GeSnO4 (space group Cmmm, no. 65); MACE-MPA-0 (machine-learned potential); average volume per atom 11.1 Å3/atom
AlSc4N5 (space group C2/m, no. 12); LDA; average volume per atom 10.4 Å3/atom
BiSbTe3 (space group Pnma, no. 62); PBEsol; average volume per atom 32.5 Å3/atom
γ-InSe (space group R3m), at 1.5 GPa; PET-OMAD-S+D3(BJ) (machine-learned potential); average volume per atom 26.3 Å3/atom
HgCdSTe (space group P3m1, no. 156), uniaxial [0001] strain of -1.2%; Stillinger-Weber (force field); average volume per atom 28.9 Å3/atom
wurtzite indium monoantimonide, uniaxial [1-100] strain of +1.5%; r²SCAN; average volume per atom 35.5 Å3/atom [experiment: unstrained InSb (F-43m): volume = 33.98 Å³/atom (diffraction)]
Rh (space group Fm-3m); PBE; average volume per atom 14.0 Å3/atom [experiment: volume = 13.75 Å³/atom (diffraction)]
FeNiHf2O6 (space group R3), +1.5% biaxial strain in the (0001) plane; PBEsol; average volume per atom 11.4 Å3/atom
NiFeF4 (space group Cmmm, no. 65); r²SCAN; average volume per atom 11.5 Å3/atom
Ti2RuHfO8 (space group P422, no. 89); PBE; average volume per atom 10.1 Å3/atom
Ir4ZnMgO8 (space group F-43m, no. 216); SevenNet-0+D3(BJ) (machine-learned potential); average volume per atom 11.5 Å3/atom
Ni6ZrCaSi4 (space group P6/mmm, no. 191); MACE-MPA-0 (machine-learned potential); average volume per atom 13.6 Å3/atom
WMo (space group Cmmm); WC; average volume per atom 15.7 Å3/atom
GeSb2S2Te2 (space group R3m), +1% biaxial strain in the (0001) plane; LDA; average volume per atom 25.5 Å3/atom
CdZn4Se5 (space group I-4m2), -1.2% biaxial strain in the (001) plane; Stillinger-Weber (force field); average volume per atom 23.4 Å3/atom
α-gallium(III) phosphate (space group P3121, no. 152); PBE; average volume per atom 13.6 Å3/atom [experiment: volume = 12.74 Å³/atom (293 K, diffraction)]
Mn2STe (space group P3m1, no. 156), pressurized to 1.5 GPa; PBE; average volume per atom 25.8 Å3/atom
ZnSnO2 (space group P4mm, no. 99); PBE+D3(BJ); average volume per atom 16.8 Å3/atom
TiSnBa2O6 (space group P4/mmm, no. 123), pressurized to 2 GPa; PBEsol; average volume per atom 13.1 Å3/atom
AgK3Cs2O2Te (space group P-4m2, no. 115); PBEsol; average volume per atom 33.2 Å3/atom
ZrAl2BaO6 (space group R32, no. 155), pressurized to 2 GPa; PBEsol; average volume per atom 10.6 Å3/atom
zinc-blende CdS (space group F-43m); PBEsol; average volume per atom 24.8 Å3/atom [experiment: volume = 24.81 Å³/atom (diffraction)]
SnCs2GeI6 (space group P4/m, no. 83); PET-OMat-S (machine-learned potential); average volume per atom 46.1 Å3/atom
AuAlBr4 (space group R-3m); PBE+D3(BJ); average volume per atom 25.1 Å3/atom